Task: estimate the BEEF-vdW result for tetragonal Ta2PtNiCu2Al2 (P-4m2).
Answer: volume 14.6 Å³/atom

Q: What does MS2 give for bcc Si (Im-3m)?
A: The volume is 14.2 Å³/atom.
When Si (Fd-3m) is measured, the volume is 20.02 Å³/atom (diffraction).

Q: What does DFT (PBEsol) give for rhombohedral CsClF6 (R-3)?
A: The volume is 17.2 Å³/atom.

Q: What does r2SCAN meta-GGA give for cubic UCo2In (Fm-3m) (remark: doubtful)?
A: The volume is 16.7 Å³/atom.

Task: estimate the SevenNet-l3i5 (machine-learned potential) result for tetragonal MgGa2Te4 (I422) (external pressure of 6 GPa).
Answer: volume 25.9 Å³/atom

Task: estimate the SevenNet-l3i5 (machine-learned potential) result for BaSrCa2Se8 (P422).
Answer: volume 27.4 Å³/atom

Task: estimate the r2SCAN meta-GGA result for tetragonal CaPt2GaPb (P4/nmm) ((001) biaxial strain, ε = -1.6%).
Answer: volume 20.9 Å³/atom

Task: estimate the DFT-LDA result for orthorhombic IrPb (Cmcm).
Answer: volume 20.2 Å³/atom
When IrPb (P63/mmc) is measured, the volume is 19.21 Å³/atom (diffraction).

Q: What does PET-OMat-S (machine-learned potential) give for monoclinic Ni2AuAgSb4 (P2/m)?
A: The volume is 20.9 Å³/atom.

Task: estimate the r2SCAN meta-GGA result for tetragonal ZrPd4Au4 (I4/mmm).
Answer: volume 16.6 Å³/atom

Task: estimate the DFT (PBEsol) result for FePdNi6 (P4/mmm).
Answer: volume 11.1 Å³/atom

Task: estimate the HSE06 hybrid DFT result for cubic MgCdGe (F-43m).
Answer: volume 22.2 Å³/atom

Q: What does r2SCAN meta-GGA give for monoclinic CoCu2Al4 (C2/m) ((001) biaxial strain, ε = +1%)?
A: The volume is 13.3 Å³/atom.

Task: estimate the HSE06+D3 result for monoclinic SeOCl2 (P21/m) (remark: doubtful: two programs disagree under rev-vdW-DF2).
Answer: volume 27.2 Å³/atom

Q: What does PET-MAD-S 1.6 (machine-learned potential) give for rhombohedral Na2MgHgF6 (R3) (R3 site ordering, fraction of unlike pairs = 100%)?
A: The volume is 13.3 Å³/atom.

Task: estimate the HSE06+D3 result for hexagonal krypton (Kr) (P63/mmc) (remark: doubtful: the differences between the cells may be largely numerical noise or rounding).
Answer: volume 55.6 Å³/atom

Q: What does PET-OMat-S (machine-learned potential) give for cubic silver tetracyanoborate (AgBC4N4) (P-43m) ((001) biaxial strain, ε = +1.6%)?
A: The volume is 19.2 Å³/atom.

Q: What does SevenNet-0 (machine-learned potential) give for RbMg4Sb3 (P4/mmm) (+1% uniaxial strain along [001])?
A: The volume is 32.3 Å³/atom.

Task: estimate the r2SCAN+rVV10 result for monoclinic C12H20CoN2O12 (C2/m).
Answer: volume 8.9 Å³/atom
As measured, it has a volume of 9.18 Å³/atom (293 K, diffraction).

Task: estimate the HSE06 hybrid DFT result for tetragonal Ni2AgSb (P4/mmm).
Answer: volume 14.5 Å³/atom

Task: estimate the CHGNet 0.3.0 (machine-learned potential) result for MnFePt2Ni4 (Pmm2) (+1.6% biaxial strain in the (001) plane).
Answer: volume 12.5 Å³/atom

Q: What does SevenNet-l3i5 (machine-learned potential) give for tetragonal Cs2TaBr4I2 (I4/mmm)?
A: The volume is 41.3 Å³/atom.

Q: What does DFT (PBEsol) give for orthorhombic Fe4PtPdNi2 (Cmmm) (external pressure of 2.5 GPa)?
A: The volume is 11.9 Å³/atom.

Q: What does HSE06 hybrid DFT give for 3R-LaCuO2 ((10-10) biaxial strain, ε = +0.8%)?
A: The volume is 18.2 Å³/atom.
Measurements on unstrained LaCuO2 (R-3m) find a volume of 18.10 Å³/atom (diffraction).